Benchmark for CaBi6O4(PO4)4 (P-1)

Volume. Calculations give 13.69 Å³/atom with DFT-HSE06, 13.24 Å³/atom with r2SCAN+rVV10 and 13.52 Å³/atom with DFT-r2SCAN. Experiment gives 13.41 Å³/atom (293 K, diffraction).